Ge3Si [P21/m], (001) surface, 13.0 Å film, hydrogen-capped by GW (G0W0 from r²SCAN) => theoretical minimum direct band gap 1.452 eV
CsO3 (100) surface [P2_1/c, #14], 11.6 Å film by HSE06 hybrid DFT => theoretical minimum direct band gap 0.625 eV
Cd3ZnS3Te (11-20) surface [R3m, #160], 8.3 Å film by r2SCAN meta-GGA => theoretical minimum direct band gap 2.087 eV
InHBr (110) surface [C2/m, #12], 12.7 Å film by HSE06 hybrid DFT (remark: doubtful: the cells may differ in a second way, such as a distortion that only some of them made, so their differences needn't come from the stated change) => theoretical minimum direct band gap 3.057 eV
RbKBrI [P4/mmm, #123] by HSE06+D3(BJ) => theoretical minimum direct band gap 5.120 eV
LuVO4, (001) surface slab, about 8 Å thick (on the ordered crystal's own axes) by HSE12s => theoretical minimum direct band gap 4.280 eV
Sc2InAl2N5 (010) surface [Imm2, #44], 6.6 Å film by r2SCAN meta-GGA => theoretical minimum direct band gap 1.932 eV
W2SnS4Se2 [Cm, #8], 2D slab, 2 layers by rev-vdW-DF2 => theoretical minimum direct band gap 0.418 eV
Ba3Se2Po [P-3m1, #164] by r2SCAN meta-GGA => theoretical minimum direct band gap 2.130 eV
Mg2CdZn2Se5 (100) surface [I-4m2, #119], 4.1 Å film by HSE06 hybrid DFT => theoretical minimum direct band gap 3.199 eV
ordered AlP0.2Sb0.8 (11-20) surface [R3m, #160], 4.3 Å film by HSE06 hybrid DFT => theoretical minimum direct band gap 2.319 eV
CaSn2S5 [Pmmn, #59], 2D slab, 3 layers by optB88-vdW => theoretical minimum direct band gap 1.247 eV
RhPoBr [C2/m, #12] by HSE06+D3 => theoretical minimum direct band gap 1.445 eV
In2AlNAs2 (11-20) surface [P3m1, #156], 5.9 Å film by SG4 => theoretical minimum direct band gap 0.643 eV
SnGeO4 [I41md], (110) surface, 9.2 Å film by rev-vdW-DF2 => theoretical minimum direct band gap 1.865 eV
SrLaAsS (11-20) surface [R3m, #160], 4.3 Å film by N12-SX => theoretical minimum direct band gap 2.353 eV
SrHOI [Pnma, #62] by r²SCAN+rVV10 => theoretical minimum direct band gap 4.388 eV
ZrW2O8 [P-3m1], sheet, 1 layer by DFT-LDA => theoretical minimum direct band gap 3.413 eV; vs measured: bulk ZrW2O8 (P213): band gap 4.0 eV
MgCuAs (11-20) surface [P3m1, #156], 6.2 Å film by HSE06 hybrid DFT => theoretical minimum direct band gap 0.666 eV
KCuTe, (11-20) surface slab, about 11 Å thick (on the ordered crystal's own axes) by DFT-LDA => theoretical minimum direct band gap 1.588 eV
YScCu2O4 (11-20) surface [P-3m1, #164], 6.7 Å film by HISS => theoretical minimum direct band gap 3.977 eV
FrLiPo (100) surface [P4/nmm, #129], 15.4 Å film by HSE06 hybrid DFT => theoretical minimum direct band gap 1.920 eV
Cu2InAlTe4 [I-42m, #121] by HSE06 hybrid DFT => theoretical minimum direct band gap 1.169 eV
ZnTe [R-3m, #166] by mTASK => theoretical minimum direct band gap 1.744 eV; vs measured: ZnTe (sphalerite, F-43m): band gap 2.25 eV (at Γ)
TiS2I2 [P-1, #2], 2D slab, 2 layers by HISS => theoretical minimum direct band gap 2.240 eV
In2PSb [Ima2], (010) surface, 11.0 Å film by HISS+SOC => theoretical minimum direct band gap 1.191 eV
anti-Ruddlesden-Popper Na4OI2 (100) surface, 4.6 Å film by HSE06 hybrid DFT => theoretical minimum direct band gap 3.380 eV
CsPdBr3 (010) surface [C2/m, #12], 21.4 Å film by HSE12+SOC => theoretical minimum direct band gap 3.177 eV
Cd6S2Se3Te (10-10) surface [P31m, #157], 19.3 Å film by rSCAN => theoretical minimum direct band gap 1.571 eV
BaAg2Te2 [Pnma], (010) surface, 6.9 Å film by HISS => theoretical minimum direct band gap 1.754 eV
GaAlS3 [Cmc21] by HSE06+D3 => theoretical minimum direct band gap 3.765 eV, direction-averaged hole mass mh (harmonic mean) 1.308 m₀
Na2HgSe2 [I4/mmm] by HSE06 hybrid DFT => theoretical minimum direct band gap 2.307 eV